Computed values

When Ga₅Al₂As₇ (space group I4̄m2, tetragonal) is calculated with PBEsol, the lattice constant a is 4.008 Å and the lattice constant c is 39.59 Å.
In the lab, LuCuSi (P63/mmc) shows a = 4.13, c = 7.04 Å (diffraction). When LuCuSi (space group P63/mmc) is calculated with r2SCAN, the lattice constant a is 4.061 Å and the lattice constant c is 7.291 Å.